Computed values

Li11Ni2N5 in Cm (pH: 7) was studied in a Pourbaix diagram (r2SCAN, with tabulated energies of ions and oxides), where its driving force to decompose in water at pH 7 and 0 V equals 1.75 eV per atom, its share of its atoms other than O and H that dissolve or leave as gas at pH 7 and 0 V equals 89 % and its volume of the solids with oxygen that it turns into at pH 7 and 0 V, over its own equals 0.0. U2AsP in R-3m (pH: 7) was studied in a Pourbaix diagram (r2SCAN, with tabulated energies of ions and oxides), where its driving force to decompose in water at pH 7 and 0 V equals 2.32 eV per atom, its share of its atoms other than O and H that dissolve or leave as gas at pH 7 and 0 V equals 25 % and its volume of the solids with oxygen that it turns into at pH 7 and 0 V, over its own equals 0.8.